First-principles data

In the lab, HfN (Fm-3m) shows a plasma energy of 8.09 eV (film, 295 K, Drude-Lorentz fit to published optical spectra).
Q: What does GGA-PBEsol give for rock-salt HfN (Fm-3m)?
A: The DOS within ~0.2 eV of EF is 0.300 states/eV per atom, the average electron speed at the Fermi level is 11.03 10⁵ m/s, the isotropically averaged Drude plasma energy is 9.313 eV and the direction-averaged ρλ is 6.478 10⁻¹⁶ Ω m².

Task: estimate the HSE result for orthorhombic Mg3ZnCd (Imm2) (under 1 GPa pressure).
Answer: DOS within ~0.2 eV of EF 0.260 states/eV per atom

Task: estimate the HSE result for orthorhombic ZrTaZn (Imma) (constrained to the ZrTaAl lattice).
Answer: DOS within ~0.2 eV of EF 0.710 states/eV per atom

Task: estimate the rSCAN result for tetragonal Y2CoPtC (P4/mmm).
Answer: DOS within ~0.2 eV of EF 0.434 states/eV per atom

Task: estimate the GGA-PBEsol result for trigonal NbW3Mo2C3 (P3m1).
Answer: DOS within ~0.2 eV of EF 0.457 states/eV per atom, G_VRH 165.3 GPa, Young's modulus E in the Hill approximation 419.5 GPa, elastic constant C11 529.0 GPa, elastic constant C12 145.5 GPa and elastic constant C13 212.5 GPa

Task: estimate the OFR2 result for tetragonal ScNbV2P2 (I4mm).
Answer: DOS within ~0.2 eV of EF 0.575 states/eV per atom

Q: What does r2SCAN+D3(BJ) give for IrSnSe4 (C2/m) (+1.6% biaxial strain in the (100) plane, other dimensions held)?
A: The DOS within ~0.2 eV of EF is 0.649 states/eV per atom, the ΔE vs. the undeformed cell is 6.231 meV/atom and the mean biaxial stress (tension positive) is 2.612 GPa.

Task: estimate the r2SCAN+SOC result for orthorhombic La2AlSi2 (Immm) (constrained to the Y2AlSi2 lattice).
Answer: DOS within ~0.2 eV of EF 0.761 states/eV per atom

Task: estimate the HSE result for tetragonal RuAl5 (P4/mmm).
Answer: DOS within ~0.2 eV of EF 0.271 states/eV per atom

Q: What does r²SCAN give for trigonal ZrPtSe2Te2 (P3m1) ([11-20] axis strained uniaxially by +0.75%)?
A: The DOS within ~0.2 eV of EF is 0.162 states/eV per atom.

Task: estimate the vdW-DF3-opt2 result for tetragonal WMoGa (I4mm) (constrained to the TaMoGa lattice).
Answer: DOS within ~0.2 eV of EF 0.863 states/eV per atom and average electron speed at the Fermi level 3.456 10⁵ m/s

Q: What does rev-vdW-DF2 give for SrPdSb (P-6m2) (+3% uniaxial strain along [1-100])?
A: The DOS within ~0.2 eV of EF is 0.534 states/eV per atom, the average electron speed at the Fermi level is 5.536 10⁵ m/s, the ΔE vs. the undeformed cell is 5.792 meV/atom and the σ (uniaxial, tension positive) is 2.179 GPa.